{"formula": "rhombohedral RhCo(10-10) slab", "sg": "R-3m, No. 166", "case": "film thickness 6.1 Å", "xc": "DFT (r2SCAN)", "work function [eV]": 4.57}
{"formula": "Fe₃Ni₂", "case": "(0001)-oriented film, thickness ≈ 8 Å, indexed as {111} in the underlying cubic cell, W substituted for the outermost Fe", "xc": "DFT (PBEsol)", "density of states within about 0.2 eV of the Fermi level [states/eV per atom]": 1.180, "spin polarisation near the Fermi level [%]": -23.82, "largest spin moment on one atom [μB]": 2.507}
{"formula": "Ta3Sb", "sg": "Pm-3n", "case": "neutral H interstitial, 32-atom cell, Sb-rich", "xc": "DFT (PBE)", "formation energy [eV]": -0.08}
{"formula": "orthorhombic Ba₂TiTaO₆", "sg": "Cmmm, No. 65", "case": "F replacing O (next to 2 Ti), site fraction 1/18", "xc": "SevenNet-l3i5 (machine-learned potential)", "substitution energy [eV]": -0.21}
{"formula": "monoclinic zirconium oxide(010) slab", "sg": "P2₁/c, No. 14", "case": "film thickness 10.4 Å", "xc": "PBE0@PBE", "calculated smallest direct gap [eV]": 4.190, "observed": "bulk ZrO2 (monoclinic, P21/c): smallest direct gap 5.3 eV (electron energy loss spectroscopy)"}
{"formula": "monoclinic ordered Hf₀.₅Ti₀.₅O₂(001) slab", "sg": "P2₁, No. 4", "case": "film thickness 15.1 Å", "xc": "DFT (PBEsol)", "surface energy [J/m2]": 2.56}
{"formula": "rhombohedral Hf₃S₅Se", "sg": "R3, No. 146", "case": "two-dimensional crystal, 2 ML", "xc": "PBE+D3(BJ)", "cleavage energy [J/m2]": 0.42}
{"formula": "MgHgS2", "sg": "P-4m2", "xc": "GLLB-SC", "hole mass (harmonic mean over directions) [m_e]": 0.477}
{"formula": "Na4MgZnSi2O8", "sg": "P1", "xc": "revPBE+D3", "remark": "doubtful: it includes the strain energy of another functional's geometry", "energy of mixing from Na2MgSiO4 and Na2ZnSiO4 in the Pc structure [meV/atom]": 0.008}
{"formula": "tetragonal AgCuSn(001) slab", "sg": "I4/mmm, No. 139", "case": "film thickness 6.6 Å", "xc": "DFT (PBEsol)", "mean distance to the nearest neighbour [Å]": 2.766, "distance between the film's outermost nuclei [Å]": 4.562, "shortest distance between two atoms [Å]": 2.727}
{"formula": "rock-salt scandium(III) nitride(001) slab", "sg": "Fm-3m, No. 225", "case": "film thickness 9.0 Å", "xc": "DFT (PBE)", "electron affinity [eV]": 3.44}
{"formula": "rhombohedral GST-124", "sg": "R3m, No. 160", "case": "two-dimensional crystal, 1 layer thick", "xc": "DFT (LDA)", "remark": "doubtful", "ionization energy [eV]": 4.77}
{"formula": "orthorhombic ordered Al₀.₂₅In₀.₅Ga₀.₂₅As₀.₅P₀.₅", "sg": "Cmm2, No. 35", "xc": "PET-OMat-S+D3(BJ) (machine-learned potential)", "formation energy [eV/atom]": -0.28}
{"formula": "rhombohedral YTaC₂(10-10) slab", "sg": "R-3m, No. 166", "case": "film thickness 5.6 Å", "xc": "DFT (r2SCAN)", "surface energy [J/m2]": 3.09}
{"formula": "monoclinic yttrium orthoniobate", "sg": "P2/c, No. 13", "case": "W replacing Nb, site fraction 1/4", "xc": "DFT (PBEsol)", "net spin moment of the cell [μB]": 0.999, "largest spin moment on one atom [μB]": 0.625}
{"formula": "orthorhombic NiIn₄(110) slab", "sg": "Ccce, No. 68", "case": "film thickness 5.4 Å", "xc": "DFT (PBEsol)", "surface energy [J/m2]": 0.59}
{"formula": "hexagonal indium(II) sulfide", "sg": "P6₃/mmc, No. 194", "xc": "CHGNet 0.3.0+D3(BJ) (machine-learned potential)", "volume [Å³/atom]": 26.1, "observed": "InS (Pnnm): volume 23.29 Å³/atom (diffraction)"}
{"formula": "α-elemental iron(110) slab", "case": "film thickness 9.8 Å", "xc": "MACE-MPA-0 (machine-learned potential)", "surface energy [J/m2]": 2.34, "observed": "Fe (δ, Im-3m): mean surface energy 2.22 J/m² (high temperature, printed temperature unit doubtful)"}
{"formula": "cubic NiCu(110) slab", "sg": "Pm-3m, No. 221", "case": "film thickness 7.9 Å", "xc": "DFT (PBEsol)", "mean distance to the nearest neighbour [Å]": 2.410, "distance between the film's outermost nuclei [Å]": 6.333, "shortest distance between two atoms [Å]": 2.406}
{"formula": "rhombohedral Zr₃TaC₄", "sg": "R-3m, No. 166", "xc": "DFT (r2SCAN)", "lattice constant a [Å]": 3.281, "lattice constant c [Å]": 32.27}
{"formula": "BaSrZrTiO6", "sg": "F-43m", "xc": "DFT (PBEsol)", "remark": "doubtful: the cell and its end members may not have kept one structure", "energy of mixing from Ba2ZrTiO6 and Sr2ZrTiO6 in the Fm-3m structure [meV/atom]": 3.500}
{"formula": "Ru2GeSi", "sg": "P21", "xc": "DFT (PBE)", "lattice constant a [Å]": 4.807, "lattice constant b [Å]": 4.817, "lattice constant c [Å]": 4.826, "density [g/cm³]": 9.003, "mean distance to the nearest neighbour [Å]": 2.428, "β of the conventional cell [°]": 91.06}
{"formula": "AgNO2", "sg": "Imm2", "case": "sheet, 1 layer", "xc": "HSE06@PBE", "ionization energy [eV]": 7.43}
{"formula": "ScNbSe₂Te₂", "case": "two-dimensional crystal", "xc": "DFT (PBE)", "density of states within about 0.4 eV of the Fermi level [states/eV per atom]": 0.399}